Calculations on LaAlGe [Cmcm] with DFT-r2SCAN yield an average volume per atom of 23.1 Å3/atom. Measurements on LaAlGe (I41md) find a volume of 23.23 Å³/atom (diffraction).
Calculations on Nb₃KO₆ [P6̄2m] with DFT-r2SCAN yield an average volume per atom of 15.5 Å3/atom.
Calculations on Pt4Sn7Sb6 [R3] with DFT-PBE yield an average volume per atom of 25.7 Å3/atom.
With DFT-r2SCAN, we obtain for Sr3Mg4Zn2N6 [P-3m1] an average volume per atom of 14.0 Å3/atom.
Calculations on BeIr₄Zr [P4/nmm] with DFT-r2SCAN yield an average volume per atom of 14.0 Å3/atom.
With r²SCAN+D4, we obtain for LiAlAsCl7 [P63mc] an average volume per atom of 31.8 Å3/atom.
With r²SCAN+rVV10, we obtain for Zn₃Cs₂S₄ [Ibam] an average volume per atom of 25.1 Å3/atom.
With DFT-PBE, we obtain for UN [Fm3̄m] an average volume per atom of 14.4 Å3/atom. In the lab, UN (Fm-3m) shows a volume of 14.62 Å³/atom (diffraction).
Calculations on Ir₃ScB₂ [P6̄2m] with DFT-PBE yield an average volume per atom of 13.0 Å3/atom.
Calculations on fergusonite TaLuO₄ [C2/c] with DFT-r2SCAN yield an average volume per atom of 11.8 Å3/atom. Measurements on TaLuO4 (P2/c) find a volume of 11.92 Å³/atom (diffraction).
Calculations on PtYAs [P6₃mc] with DFT-r2SCAN yield an average volume per atom of 20.2 Å3/atom.
With DFT-r2SCAN, we obtain for Co₄YLi [F4̄3m] an average volume per atom of 14.0 Å3/atom.
With DFT-r2SCAN, we obtain for Bi₂Dy [Cmce] an average volume per atom of 30.2 Å3/atom.
With r²SCAN+rVV10, we obtain for SnRb₂I [I4̄2m] an average volume per atom of 50.5 Å3/atom.
With DFT-r2SCAN, we obtain for K2AgCuF6 [P21/c] an average volume per atom of 14.5 Å3/atom.
With r²SCAN+U, we obtain for FeMnLiCl₆ [Pnn2] an average volume per atom of 21.2 Å3/atom.